{"compound": "YTeF", "space_group": "C2/m", "method": "PET-MAD-S 1.6 (machine-learned potential)", "mean atomic volume [A^3/atom]": 24.5}
{"compound": "tetragonal ZrAgGe2", "space_group": "P4/nmm, tetragonal", "method": "HSE12s", "mean atomic volume [A^3/atom]": 18.0}
{"compound": "monoclinic K2CdPbO4", "space_group": "P2/m, monoclinic", "method": "r2SCAN meta-GGA", "mean atomic volume [A^3/atom]": 15.4}
{"compound": "LaYInCd", "space_group": "F-43m", "method": "SCAN+rVV10", "mean atomic volume [A^3/atom]": 28.0}
{"compound": "rhombohedral CO2", "space_group": "R-3m, rhombohedral", "observed": "CO2 (Pa-3): volume 14.82 Å³/atom (150 K, diffraction)", "method": "HSE06+D3", "remark": "doubtful: two programs disagree under rVV10", "mean atomic volume [A^3/atom]": 15.4}
{"compound": "orthorhombic Al2Ga3BP6", "space_group": "Pmm2, orthorhombic", "method": "PET-MAD-S 1.6 (machine-learned potential)", "mean atomic volume [A^3/atom]": 18.7}
{"compound": "tetragonal PdAuIn2", "space_group": "P4/mmm, tetragonal", "method": "r2SCAN meta-GGA", "mean atomic volume [A^3/atom]": 18.7}
{"compound": "CuO", "space_group": "P3m1", "observed": "CuO (C2/c): volume 10.13 Å³/atom (diffraction)", "method": "PET-MAD-S 1.6 (machine-learned potential)", "mean atomic volume [A^3/atom]": 11.2}
{"compound": "trigonal AgIr2Sn2", "space_group": "P-3m1, trigonal", "method": "vdW-DF-cx", "mean atomic volume [A^3/atom]": 18.8}
{"compound": "L12 Ni3Ge", "system": "-3% (111) biaxial strain", "method": "DFT (PBEsol)", "mean atomic volume [A^3/atom]": 10.5}
{"compound": "Mo2GaC MAX phase", "space_group": "P63/mmc, hexagonal", "method": "HSEsol", "mean atomic volume [A^3/atom]": 12.8}
{"compound": "cubic Cs2SrHgCl6", "space_group": "Fm-3m, cubic", "method": "PET-MAD-S 1.6+D3(BJ) (machine-learned potential)", "mean atomic volume [A^3/atom]": 32.6}
{"compound": "tetragonal NbRuNiAl", "space_group": "P4mm, tetragonal", "method": "AM05", "mean atomic volume [A^3/atom]": 13.7}
{"compound": "TaRh3", "space_group": "P63/mmc", "observed": "TaRh3 (Pm-3m): volume 14.38 Å³/atom (diffraction)", "method": "r2SCAN meta-GGA", "mean atomic volume [A^3/atom]": 14.4}
{"compound": "tetragonal BaLa2Cd", "space_group": "P4mm, tetragonal", "method": "HSE06 hybrid DFT", "mean atomic volume [A^3/atom]": 39.7}
{"compound": "tetragonal IrRhCu2", "space_group": "P4mm, tetragonal", "method": "PET-OMat-S (machine-learned potential)", "mean atomic volume [A^3/atom]": 13.2}
{"compound": "HP-Bi2O3", "system": "+0.8% (10-10) biaxial strain", "observed": "unstrained Bi2O3 (P-421c): volume 16.91 Å³/atom (diffraction)", "method": "DFT-LDA", "mean atomic volume [A^3/atom]": 15.4}
{"compound": "Na2Rh", "space_group": "Fm-3m", "system": "at 1 GPa", "method": "SCAN", "mean atomic volume [A^3/atom]": 24.6}
{"compound": "rhombohedral Ru2GeO", "space_group": "R3m, rhombohedral", "method": "r2SCAN-L", "mean atomic volume [A^3/atom]": 13.4}
{"compound": "tetragonal TaSi2C3", "space_group": "I-4m2, tetragonal", "method": "r2SCAN meta-GGA", "mean atomic volume [A^3/atom]": 11.6}
{"compound": "monoclinic Ti3NbAl2Ru6", "space_group": "C2/m, monoclinic", "method": "GAM", "mean atomic volume [A^3/atom]": 14.4}
{"compound": "orthorhombic Ga4NP2Sb", "space_group": "Pmm2, orthorhombic", "method": "r2SCAN+D3(BJ)+SOC", "mean atomic volume [A^3/atom]": 19.3}
{"compound": "wurtzite MgSe", "space_group": "P63mc, hexagonal", "system": "+2.4% (10-10) biaxial strain", "method": "SOGGA11", "mean atomic volume [A^3/atom]": 28.1}
{"compound": "monoclinic NbRu2Pt", "space_group": "C2/m, monoclinic", "method": "HSE06 hybrid DFT", "mean atomic volume [A^3/atom]": 14.5}